We ran PBEsol on rhombohedral WMo (space group R-3m) (under 9 GPa pressure) (remark: doubtful: the k-mesh, or the interpolation on it, may be too coarse) and found that its density of states N(E) averaged over approximately EF ± 0.2 eV is 0.767 states/eV per atom and its ⟨vF⟩ is 6.891 10⁵ m/s.
We ran PBE+D3(BJ) on orthorhombic AuHO (space group Aem2) (-2.4% equibiaxial strain in (100)) and found that its strain energy per atom is 3.470 meV/atom and its average in-plane stress (σxx + σyy)/2 (tensile > 0) is -1.664 GPa.
When NaCl-type barium monoselenide ([111] axis strained uniaxially by +2.4%) is calculated with RPBE, the reciprocal of the direction-averaged inverse hole effective mass is 0.505 m0.
Experiment gives Ag3Sn (Pmmn) a volume of 18.49 Å³/atom (diffraction). We ran PBE on orthorhombic Ag3Sn and found that its mean atomic volume is 19.4 Å³ per atom.